Simulation summary

1. MnSb2Se4 in C2/m: r2SCAN+rVV10 net magnetization 0.00 μ_B/atom
2. Ti4AgZn in P4/mmm, no. 123: r2SCAN net magnetization 0.00 μ_B/atom
3. KSn3As3 in Pnma, no. 62: HSE06 net magnetization 0.00 μ_B/atom
4. wurtzite magnesium selenide: HSE06+D3 net magnetization 0.00 μ_B/atom
5. Sr3Be2O5 in P2_1/c, no. 14: r2SCAN+rVV10 net magnetization 0.00 μ_B/atom
6. LiIn2I3 in Pnma, no. 62: r2SCAN net magnetization 0.00 μ_B/atom
7. Lu3C2Sb in P6_3/mmc, no. 194: r2SCAN (remark: the magnetic order is undecided) net magnetization 0.06 μ_B/atom
8. Y17InIr6O36 in P1: r2SCANh net magnetization 0.00 μ_B/atom
9. Sr2CoSi2O7 in P-421m: r2SCANh net magnetization 0.00 μ_B/atom; vs observed: saturation moment per atom = 0.2917 μB (single crystal, in a saturating field, 2 K, high-field magnetization up to 32 T)
10. Sc5S7 in C2/m, no. 12: r2SCAN+rVV10 net magnetization 0.00 μ_B/atom
11. Sc3As2S in P-3m1, no. 164: r2SCAN net magnetization 0.00 μ_B/atom
12. LaYSe3 in Cmcm: r2SCAN net magnetization 0.00 μ_B/atom
13. Sr3NiZn2 in Pnma, no. 62: r2SCAN net magnetization 0.00 μ_B/atom
14. PrNi5Sn in P6_3/mmc, no. 194: r2SCAN (remark: 4f moments left out; the magnetic order is undecided) net magnetization 0.00 μ_B/atom
15. YCuSe2 in P2_1/c, no. 14: r2SCAN net magnetization 0.00 μ_B/atom
16. V4InGaC2 in P-6m2, no. 187: r2SCAN net magnetization 0.00 μ_B/atom
17. MoO(PO4) in Cc, no. 9: r2SCAN+U net magnetization 0.00 μ_B/atom
18. Ti3MoNi in Cmcm, no. 63: r2SCAN net magnetization 0.00 μ_B/atom
19. LaPt2Si2 in P4/nmm, no. 129: r2SCAN net magnetization 0.00 μ_B/atom
20. ZnInPS in R3m, no. 160: HSE06+D3 net magnetization 0.00 μ_B/atom
21. gadolinium oxytelluride in I4/mmm, no. 139: r2SCAN net magnetization 0.00 μ_B/atom
22. Ag2HgSnS4 in Pmn2_1, no. 31: HSE06+D3 net magnetization 0.00 μ_B/atom
23. BaZn2 in Imma: r2SCAN+rVV10 net magnetization 0.00 μ_B/atom
24. BaSr4Ti5O15 in P4/mmm, no. 123: HSE06 net magnetization 0.00 μ_B/atom